| Compound | Space group | Case | observed | Functional | Remark | Result |
|---|---|---|---|---|---|---|
| InPt4 (001) surface | Imma | 20.8 Å film | - | SOGGA | doubtful: it includes the strain energy of another functional's geometry | E_surf 2.01 J/m2 |
| Ni2PtRu3 | Pmma | - | - | DFT-PBEsol | - | formation energy per atom 0.16 eV/atom |
| double perovskite OsCuSr2O6 (100) surface | - | 8.0 Å film | - | DFT (r2SCAN) | - | largest on-site spin moment 0.900 Bohr magnetons |
| kesterite Cu2ZnGeS4 | I-4 | Mn substituting for Cu (site 1 of 2), 1 in 8 | - | DFT (r2SCAN) | - | unit-cell parameter a 5.345 Å; c-axis lattice parameter 10.59 Å; avg. dopant–NN distance (4 neighbors) 2.375 Å; relative change in volume per atom 2.096 % |
| CuCs2BrCl6 | I4/mmm | - | - | DFT (r2SCAN) | - | unit-cell parameter a 7.588 Å; c-axis lattice parameter 10.65 Å; density 3.370 g/cm^3; mean nearest-neighbour distance 2.572 Å; average nearest-neighbor distance around Cs (CN = 12) 3.809 Å |
| BaCu2S2 | Pnma | neutral S vacancy (site 1 of 2), 40-atom cell | undoped BaCu2S2 (α, Pnma): band gap = 2.3 eV | DFT-PBEsol | - | calculated maximum gap around the Fermi energy 1.031 eV; calculated occupied-unoccupied gap 1.031 eV |
| In4SSeTe4 | Cm | - | - | PET-MAD-S 1.6 (machine-learned potential) | doubtful: it includes the strain energy of another functional's geometry | formation energy per atom -0.47 eV/atom |
| α-Fe2O3 | R-3c | - | volume = 10.06 Å³/atom (diffraction) | PET-OMat-S (machine-learned potential) | - | V/N 10.6 Å³/atom |
| Nb2Cs5S4Br9 | Immm | neutral Nb on the Br site (Nb(Br)) (site 1 of 3), 40-atom cell | - | vdW-DF2 | - | net spin magnetization integrated over the cell 4.002 Bohr magnetons; largest on-site spin moment 2.552 Bohr magnetons |
| NbPt6Ga | P4/mmm | neutral Ga vacancy, 32-atom cell, from the pure elements | - | r2SCAN+SOC | - | formation energy 1.68 eV |
| MgZnGa4Se6Te2 | C2 | - | - | PET-OMat-S (machine-learned potential) | - | modulus of rigidity (Hill average) 20.21 GPa; Hill Young's modulus EH 50.31 GPa; largest normal-mode wavenumber at the simulation cell's Brillouin-zone center 287.8 cm^-1; mixing enthalpy with respect to C2 MgGa2Se3Te and C2 ZnGa2Se3Te 15.15 meV per atom; VRH Poisson's ratio 0.245; polycrystalline longitudinal sound velocity 3.551 km/s |
| 4H-Ag | P63/mmc | Ru substituting for Ag (site 1 of 2), 1 in 36 | - | DFT-PBEsol | - | average DOS within approximately ±0.4 eV of the Fermi level 0.359 states/eV per atom; spin polarisation of the electronic states near the Fermi level -5.16 % |
| NiHf4Ge4 | C2/m | W on the Hf site (W(Hf)) (14-fold site), 1 in 12 | - | DFT (r2SCAN) | - | substitutional energy 2.40 eV |
| Fe3Ga2Ge4 | Cmcm | - | - | DFT (LDA) | doubtful: the result may owe much to the strain of another method's geometry | net magnetization 0.12 Bohr magnetons per atom |
| BeAg2GeS4 | I-4 | - | - | r2SCAN+D3(BJ) | - | static εr 8.9 |
| Al2GaB2N5 | Imm2 | - | - | DFT (r2SCAN) | doubtful | hole eff. mass (directional harmonic avg.) 0.685 m₀ |